Computed values

| Formula | Space group | System | experiment | Theory | Calculated electronic band gap [eV] |
|---|---|---|---|---|---|
| MgLa3O | Pm-3m | +1% uniaxial strain along [001] | - | HSE | 0.00 |
| 3R-LaCuO2 | - | +1.5% biaxial strain in the (11-20) plane | - | HSE | 3.85 |
| V2Mn3CoGa2 | R3m | - | - | GGA-PBEsol | 0.00 |
| CaAg6Sn2 | P4/mmm | - | - | HSEsol+SOC | 0.00 |
| AgCd5 | I4/mcm | - | - | HSEsol | 0.00 |
| Ag2CuPS4 | Fmm2 | - | - | DD-RSH-CAM | 2.27 |
| NiCdF6 | R-3 | -2% uniaxial strain along [0001] | - | HSE | 3.86 |
| BaPtCdGa2 | I-4m2 | -2.25% uniaxial strain along [110] | - | GGA-PBEsol | 0.00 |
| Ba2InBi5 | I4mm | -2.4% uniaxial strain along [110] | - | HSE | 0.00 |
| PtPdGeSi | P4mm | - | - | M06-SX | 0.00 |
| UCoP2 | I4/mmm | - | - | HSE | 0.00 |
| InGa5P2As4 | P3m1 | - | - | TPSSh | 0.80 |
| cubic inverse perovskite Ca3GeO | - | at 4 GPa | Ca3GeO (Imma) at ambient pressure: band gap = 0.8 eV (powder, diffuse reflectance) | WC | 0.00 |
| L10 VRh | - | at 12 GPa | - | HSE | 0.00 |
| C8H6S2 | P2_1/c | - | - | HSE06+D3 | 3.49 |
| GeSi2C2 | R3m | - | - | LDA (VWN) | 0.00 |
| NiCu4 | P4_2/m | at 8 GPa | Cu0.8Ni0.2 (alloy) at ambient pressure: band gap = 0 eV (metallic, no gap) | GGA-PBEsol | 0.00 |
| ordered In0.75Al0.25P0.75As0.25 | Pmm2 | - | - | HSE | 1.61 |
| InN (indium nitride) | R3m | - | InN (P63mc): band gap = 0.7 eV (approximate) | HSE | 0.54 |
| ZrPt2Se6 | C2/m | +1.2% biaxial strain in the (001) plane | - | evGW0@PBEsol | 1.08 |
| CaSc2Te4 | I422 | - | - | HSE | 1.55 |
| Sr2IrGe | R3m | - | - | HSE | 0.00 |
| C7H9N | C2/c | at 1.5 GPa | - | PBEsol+D3(BJ) | 3.29 |
| vacancy-ordered double perovskite cesium platinum iodide | - | +0.75% biaxial strain in the (111) plane | unstrained Cs2PtI6 (Fm-3m): optical gap = 1.3 eV (powder, UV-vis-NIR with integrating sphere) | HSE06@PBE | 1.30 |
| Zr2CrAg | P4/mmm | - | - | HSE | 0.00 |
| BaMgSi | P63/mmc | - | - | GGA-PBEsol | 0.00 |
| GaBN2 | Aem2 | at 1 GPa | - | GLLB-SC | 4.36 |
| Pt3Ni5Ge3Si5 | Cm | at 9 GPa | - | HSE | 0.00 |
| CO2 (carbon dioxide) | P4_2/mnm | - | - | evGW0@PBEsol | 10.98 |
| C18H14O2Se2 | P-1 | - | - | GW (G0W0 from HSE06) | 2.22 |
| LaOs2Ga2C | P4/mmm | - | - | BLYP | 0.00 |
| ordered Hf0.125Zr0.875Si | Cm | - | - | GGA-PBEsol | 0.00 |